{"compound": "ordered Na₀.₅Li₀.₅MnS₂", "space_group": "Pm, No. 6", "method": "LAK", "net magnetic moment μ [Bohr magnetons per atom]": 1.00}
{"compound": "rutile-type ZrO2", "space_group": "P42/mnm", "system": "+0.5% biaxial strain in the (001) plane", "method": "PBE", "computed electronic band gap [eV]": 3.62, "experiment": "unstrained ZrO2 (phase not stated): band gap 5.7 eV (approximate)"}
{"compound": "Fe3Co2Cu7", "space_group": "P-4m2", "system": "at 8 GPa", "method": "PBE", "near-Fermi-level density of states (DOS, window half-width ≈ 0.4 eV) [states/eV per atom]": 0.864, "spin polarization around the Fermi energy [%]": -61.49, "maximum local spin moment [μ_B]": 2.584}
{"compound": "HfSiC2", "space_group": "P63mc", "method": "PBEsol", "electron band mass [m_e]": 0.31}
{"compound": "Zr₂N₂S", "space_group": "P6₃/mmc, No. 194", "method": "r2SCAN", "mean atomic volume [A^3/atom]": 14.6, "experiment": "volume 14.47 Å³/atom (diffraction)"}
{"compound": "ordered Hf₀.₂₅Zr₀.₇₅Si", "space_group": "Pmmm, No. 47", "method": "PBEsol", "ΔHf [eV/atom]": -0.62}
{"compound": "SnTiN₂Cl₂", "space_group": "Pmm2, No. 25", "method": "PBE0", "computed direct gap Eg,dir [eV]": 3.088}
{"compound": "RbAgCl2", "space_group": "P-3m1", "method": "PET-OMat-S (machine-learned potential)", "remark": "without LO-TO splitting", "ω_max(Γ) [cm^-1]": 165}
{"compound": "C", "system": "freestanding sheet, uniaxial ε = +1.5% along the shortest lattice translation", "method": "GFN1-xTB (tight binding)", "ΔE vs. the undeformed cell [meV atom⁻¹]": 6.196, "uniaxial membrane stress (negative in compression) [N/m]": 5.018}
{"compound": "Sr₂GaVO₆", "space_group": "P4/mmm, No. 123", "method": "PET-OMat-S (machine-learned potential)", "elastic stiffness c44 [GPa]": 94.31, "Poisson's ratio (Hill)": 0.251, "longitudinal acoustic velocity (polycrystalline average) [km/s]": 7.021, "transverse elastic wave velocity in the polycrystal [km/s]": 4.051, "Debye temperature from elastic constants [K]": 584.9}
{"compound": "ordered InAl₀.₅Ga₀.₅O₃", "space_group": "Cm, No. 8", "system": "ε_biax = +0.75% in the (001) plane", "method": "PBEsol", "unit-cell parameter a [Å]": 13.03, "unit-cell parameter b [Å]": 3.226, "lattice parameter c [Å]": 5.944, "crystal density [g/cm^3]": 5.732, "⟨dNN⟩ [Å]": 1.876, "shortest O–neighbor distance in the first coordination shell [Å]": 1.767}
{"compound": "InTe", "system": "freestanding sheet, -1% in-plane biaxial strain", "method": "LDA", "computed direct gap Eg,dir [eV]": 1.478}
{"compound": "ordered Cs₁.₅K₀.₅MnF₆", "space_group": "P4̄m2, No. 115", "method": "PBE+U", "unit-cell parameter a [Å]": 6.364, "lattice parameter c [Å]": 8.974}
{"compound": "ordered In₀.₂₅Ga₀.₇₅N", "space_group": "P3m1, No. 156", "system": "ε_biax = +1% in the (0001) plane", "method": "GW (G0W0 from PBE)", "computed direct gap Eg,dir [eV]": 1.216, "experiment": "In0.25Ga0.75N (alloy, P63mc): band gap 2.55 eV (film, 105 nm, 295 K, optical transmission)"}
{"compound": "Mg₂Zn₅O₇", "space_group": "R3m, No. 160", "system": "ε_biax = -0.5% in the (101̄0) plane", "method": "MACE-MPA-0+D3(BJ) (machine-learned potential)", "mean atomic volume [A^3/atom]": 12.0}
{"compound": "BiSbTe3", "system": "sheet", "method": "HSE06@PBE", "computed direct gap Eg,dir [eV]": 1.337}